| Formula | Space group | Case | Method | Remark | Formation energy [eV/atom] | measured |
|---|---|---|---|---|---|---|
| NbMo2S3Se3 | Cm | sheet, 1 layer | PET-OMat-S (machine-learned potential) | doubtful: it includes the strain energy of another functional's geometry | -0.84 | - |
| Ga<sub>2</sub>SeS | R3m | - | PBE+D3(BJ) | - | -0.64 | - |
| GeIn<sub>2</sub>Te<sub>4</sub> | R3m | two-dimensional crystal, 1 layer | r2SCAN+rVV10 | - | -0.24 | - |
| Mg<sub>6</sub>TeSe<sub>5</sub> | P31m | - | LDA | - | -1.11 | - |
| Pt<sub>2</sub>GeSi | Pmn2<sub>1</sub> | - | PBEsol | - | -0.62 | - |
| NbSnPtS6 | - | sheet | SCAN | doubtful: it includes the strain energy of another functional's geometry | -0.65 | - |
| MgZnSiS<sub>4</sub> | Imma | - | r2SCAN | - | -0.88 | - |
| breithauptite (NiSb) | P63/mmc | - | PBE | - | -0.27 | formation enthalpy -70.6 kJ/mol (give or take 0.019, at 298 K, by direct synthesis calorimetry) |